- ScGaAlInN4 (Pm), Cd substituting for Sc, 1 in 4: HSE06 computed widest gap in the density of states around E_F 1.553 eV, computed energy gap between occupied and unoccupied states 1.029 eV, total spin moment per cell 1 μB, maximum local spin moment 0.507 μB
- Ruddlesden-Popper SnBa2O4 (I4/mmm), Rh dopant on a Sn site, 1 in 5: B3PW91 computed widest gap in the density of states around E_F 2.386 eV, computed energy gap between occupied and unoccupied states 0.000 eV, total spin moment per cell 1 μB, maximum local spin moment 0.595 μB
- Tl2TiFCl4 (P4/mmm), S substituting for Cl, 1 in 16: HSE06 computed widest gap in the density of states around E_F 2.162 eV, computed energy gap between occupied and unoccupied states 2.162 eV, total spin moment per cell 3 μB, maximum local spin moment 0.757 μB
- CdCaI4 (C2/m), Te dopant on an I site (next to 1 Ca and 2 Cd), 1 in 24: rVV10 computed widest gap in the density of states around E_F 1.379 eV, computed energy gap between occupied and unoccupied states 0.248 eV
- Ge3Si (Cm): HSE06 computed widest gap in the density of states around E_F 1.041 eV, computed energy gap between occupied and unoccupied states 1.041 eV
- α-SnS (Pnma), Ca dopant on a Sn site, 1 in 16: GW (G0W0 from r2SCAN) computed widest gap in the density of states around E_F 1.344 eV, computed energy gap between occupied and unoccupied states 1.344 eV; vs measured: undoped SnS (orthorhombic, Pnma): band gap = 1.08 eV (single crystal, 300 K, indirect, optical absorption)
- Ti6Na2O13 (C2/m): LDA computed widest gap in the density of states around E_F 2.955 eV, computed energy gap between occupied and unoccupied states 2.955 eV; vs measured: band gap = 3.5 eV (powder)
- Zn2Hg4CdTe7 (Imm2), Se dopant on a Te site (site 3 of 7), 1 in 14: HSE06 computed widest gap in the density of states around E_F 0.527 eV, computed energy gap between occupied and unoccupied states 0.527 eV
- Mg2ZnO3 (P4/mmm), Cd substituting for Zn, 1 in 8: HSEsol computed widest gap in the density of states around E_F 3.316 eV, computed energy gap between occupied and unoccupied states 3.316 eV
- Al5In3P8 (R3m), neutral Al self-interstitial, 48-atom cell: LDA computed widest gap in the density of states around E_F 0.324 eV, computed energy gap between occupied and unoccupied states 0.000 eV
- Ga7Te10 (R32), Ti dopant on a Te site (site 4 of 5), 1 in 20: HSE06 computed widest gap in the density of states around E_F 0.980 eV, computed energy gap between occupied and unoccupied states 0.980 eV
- RbSO2H (C2/m), N dopant on an O site (site 2 of 3), 1 in 16: LDA computed widest gap in the density of states around E_F 2.597 eV, computed energy gap between occupied and unoccupied states 0.041 eV
- Al2GaIn3P6 (Pm), neutral Al-on-P antisite (site 3 of 6), 24-atom cell: HSE06 computed widest gap in the density of states around E_F 0.503 eV, computed energy gap between occupied and unoccupied states 0.000 eV
- Bi2Sb2SeTe5 (C2/m), Pb dopant on a Bi site, 1 in 6: r2SCAN+rVV10 computed widest gap in the density of states around E_F 0.296 eV, computed energy gap between occupied and unoccupied states 0.000 eV
- alpha-Ga4GeO8: r2SCAN+rVV10 computed widest gap in the density of states around E_F 3.023 eV, computed energy gap between occupied and unoccupied states 3.023 eV
- PtSnZrSe6 (P3m1), Sb dopant on a Pt site, 1 in 4: r2SCAN+D3(BJ) computed widest gap in the density of states around E_F 0.469 eV, computed energy gap between occupied and unoccupied states 0.000 eV
- Sn2HfS6 (P-3m1), As dopant on a S site (site 1 of 3), 1 in 24: BEEF-vdW (remark: doubtful: the moment doesn't fit the electron count, so bands are partly filled on this k-mesh) computed widest gap in the density of states around E_F 0.585 eV, computed energy gap between occupied and unoccupied states 0.000 eV
- MgSc6HfN8 (C2/m), neutral N vacancy (next to 2 Hf and 4 Sc), 48-atom cell: rMS-RPBEl computed widest gap in the density of states around E_F 0.276 eV, computed energy gap between occupied and unoccupied states 0.000 eV
- ScYN2 (R-3m), neutral Y vacancy defect, 28-atom cell: DD-r2SCANH (remark: doubtful: the moment doesn't fit the electron count, so bands are partly filled on this k-mesh) computed widest gap in the density of states around E_F 0.870 eV, computed energy gap between occupied and unoccupied states 0.000 eV, total spin moment per cell 2.75 μB, maximum local spin moment 0.382 μB
- Sr2GaTaO6 (Fm-3m), P substituting for O, 1 in 18: DD-RSH-CAM (remark: doubtful: the run may have ended in a false, metastable or unconverged electronic or spin state) computed widest gap in the density of states around E_F 1.990 eV, computed energy gap between occupied and unoccupied states 0.000 eV, total spin moment per cell 0.500 μB, maximum local spin moment 0.224 μB
- orthorhombic GeS (Pnma), Bi dopant on a Ge site, 1 in 16: rVV10 computed widest gap in the density of states around E_F 0.806 eV, computed energy gap between occupied and unoccupied states 0.000 eV; vs measured: undoped GeS (orthorhombic, Pnma): band gap = 1.65 eV (direct)
- Pb7SSe5Te (Cm), neutral Se vacancy defect (site 2 of 5), 42-atom cell: HSE06 computed widest gap in the density of states around E_F 0.786 eV, computed energy gap between occupied and unoccupied states 0.786 eV
- VLuO4 (C2/c): PBE0 computed widest gap in the density of states around E_F 5.082 eV, computed energy gap between occupied and unoccupied states 5.082 eV; vs measured: VLuO4 (I41/amd): band gap = 3.79 eV (normal-incidence reflectance maximum)
- Zn2CdMg3Se6 (Cm): PBEsol0 computed widest gap in the density of states around E_F 3.204 eV, computed energy gap between occupied and unoccupied states 3.204 eV